When Al1 In1 N1 Sb1 (#156) is calculated with optB88-vdW (remark: doubtful), the mean carrier speed at the Fermi energy is 3.799 10⁵ m/s.
When AuCu3-type YIn3 (Pm-3m) is calculated with LDA (remark: doubtful), the mean carrier speed at the Fermi energy is 6.688 10⁵ m/s.
We ran MS2 on HfN (P63/mmc) (remark: doubtful) and found that its mean carrier speed at the Fermi energy is 6.662 10⁵ m/s.
When full-Heusler FeCo2Si is calculated with PBEsol, the mean carrier speed at the Fermi energy is 2.670 10⁵ m/s and the maximum site-projected spin moment is 2.667 Bohr magnetons. Experiment gives FeCo2Si (Fm-3m) an ordered moment of 2.6 μB (L2_1 full Heusler, for Fe, 300 K, XMCD at L2).
We ran PBE+D3 on InGaNAs (R3m) (remark: doubtful) and found that its mean carrier speed at the Fermi energy is 3.744 10⁵ m/s.
When CrB-type CaSi (Cmcm) is calculated with PBE (remark: doubtful), the mean carrier speed at the Fermi energy is 3.486 10⁵ m/s.
We ran PBEsol on TaNbAsP (Imm2) (remark: doubtful) and found that its mean carrier speed at the Fermi energy is 3.289 10⁵ m/s.
When S2 Ti1 (#164) is calculated with PBE+D3(BJ), the mean carrier speed at the Fermi energy is 3.314 10⁵ m/s.
When Mg1 N2 Ru1 (#160) is calculated with PBEsol, the mean carrier speed at the Fermi energy is 1.812 10⁵ m/s.
When hcp Ir (#194) is calculated with rSCAN (remark: doubtful), the mean carrier speed at the Fermi energy is 5.385 10⁵ m/s.
We ran PBEsol on Co1 Ni1 Si1 Sn1 (#99) and found that its mean carrier speed at the Fermi energy is 3.402 10⁵ m/s.
When TaNbP2 (P-6m2) is calculated with r2SCAN, the mean carrier speed at the Fermi energy is 4.078 10⁵ m/s.
We ran LDA on Ge1 Si1 Sn2 (#8) (remark: doubtful) and found that its mean carrier speed at the Fermi energy is 8.460 10⁵ m/s.
When PtTe2 (P-3m1) is calculated with PBE (remark: doubtful), the mean carrier speed at the Fermi energy is 5.328 10⁵ m/s.
We ran rVV10 on Co1 Mo1 (#123) and found that its mean carrier speed at the Fermi energy is 5.434 10⁵ m/s.
When Bi1 In1 (#129) is calculated with LDA (remark: doubtful), the mean carrier speed at the Fermi energy is 6.471 10⁵ m/s.